tetragonal Cu2ZnSnS4 (CZTS) [I-4], uniaxially strained by +2% along [001] | PBEsol | volume: 19.5 Å³/atom [experiment: unstrained Cu2ZnSnS4 (I-4): volume = 20.02 Å³/atom (293 K, diffraction)]
CdSiP2 [I-42d], +1.5% uniaxial strain along [100] | BLYP | volume: 23.3 Å³/atom
orthorhombic Pt2MnMg [Pmmm], at 4.5 GPa | r2SCAN | volume: 14.8 Å³/atom
Ag2Ga2SSe3 [C2], +1.6% biaxial strain in the (001) plane | LDA | volume: 22.8 Å³/atom
orthorhombic Mg2OS [Pmmn], at 6 GPa | PET-OMat-S (machine-learned potential) | volume: 13.4 Å³/atom
monoclinic Li4Au4Y3Ca [Cm] | r2SCAN+SOC | volume: 20.6 Å³/atom
NiPt2 [I4/mmm] | PBEsol | volume: 13.6 Å³/atom
luzonite Cu3AsS4 | HSE06 | volume: 18.5 Å³/atom [experiment: Cu3AsS4 (Pmn21): volume = 18.46 Å³/atom (diffraction)]
WMo2 [P-1] | HSE06 | volume: 15.5 Å³/atom
monoclinic GaAl7C2O8 [Cm] | LDA | volume: 12.2 Å³/atom
PdGeS4 [P2/m] | LDA | volume: 18.6 Å³/atom
rhombohedral SnPb2Mg2S5 [R3m], at 2 GPa | r2SCAN+SOC | volume: 21.9 Å³/atom
La2ZnPtO6 [R-3] | HSE06 | volume: 12.5 Å³/atom
tetragonal ordered AlAs0.5Sb0.5 [P-4m2], uniaxially strained by -1% along [110] | HSE06 | volume: 25.9 Å³/atom
tetragonal Pd5ScS [P4/mmm] | HSE06 | volume: 15.6 Å³/atom
rhombohedral Bi7Sb [R3m] | PBEsol | volume: 34.1 Å³/atom
cubic Zr4C3N [Pm-3m] | BEEF-vdW | volume: 12.9 Å³/atom
CaTiB4 [P6/mmm] | HSE06 | volume: 10.1 Å³/atom
Tl3VSe3S [R3m] | r2SCAN+SOC | volume: 29.1 Å³/atom
orthorhombic Ga2SeTe2 [Imm2], under biaxial strain of +1% in the (001) plane | r2SCAN | volume: 30.6 Å³/atom
hexagonal Li10N3Br [P-6m2], under biaxial strain of +2% in the (0001) plane | r2SCAN | volume: 13.4 Å³/atom
rhombohedral ordered Sn0.5Ge0.2Si0.3 [R3m], at 3 GPa | AM05 | volume: 26.5 Å³/atom
monoclinic Cs2SiS3 [C2/m] | r2SCAN | volume: 33.8 Å³/atom
NiCN2 [R-3m] | PBEsol | volume: 9.3 Å³/atom [experiment: NiCN2 (P63/mmc): volume = 9.98 Å³/atom (293 K, diffraction)]
Ge (germanium) | r2SCAN+D3(BJ) | volume: 22.6 Å³/atom [experiment: volume = 22.64 Å³/atom (298 K, diffraction)]
monoclinic Ti2HfMg3N6 [C2/m] | PBEsol | volume: 10.2 Å³/atom
InGa5P3As3 [P3m1] | PBEsol | volume: 22.2 Å³/atom
tetragonal Rh3RuMo2Si2 [I4mm], uniaxially strained by -0.8% along [110] | MACE-MPA-0 (machine-learned potential) | volume: 13.6 Å³/atom
BaBiO2I [I4mm] | AM05 | volume: 24.3 Å³/atom [experiment: BaBiO2I (Cmcm): volume = 24.69 Å³/atom (diffraction)]
Hf2ScN [P63/mmc], +1.2% uniaxial strain along [11-20] | PBEsol | volume: 17.3 Å³/atom
trigonal NbTaSi3C5 [P3m1] | r2SCAN+SOC | volume: 11.9 Å³/atom
orthorhombic CuIrHf [Cmcm] | PBEsol | volume: 15.8 Å³/atom